How well do first-principles methods describe Pb3(AsO4)2 (P21/c)?

Density. Calculations give 7.23 g/cm³ with HSE06, 7.69 g/cm³ with r2SCAN+rVV10 and 7.46 g/cm³ with r²SCAN. In the lab it is 7.8 g/cm³.

Formation energy. Calculations give -1.453 eV/atom with r²SCAN, -1.497 eV/atom with r2SCAN+rVV10 and -1.312 eV/atom with HSE06. Experiment gives -1780.2 kJ/mol, or -1.4193 eV/atom (formation enthalpy, 298 K).

Volume. Calculations give 15.39 Å³/atom with r²SCAN, 14.94 Å³/atom with r2SCAN+rVV10 and 15.9 Å³/atom with HSE06. In the lab it is 15.04 Å³/atom (diffraction).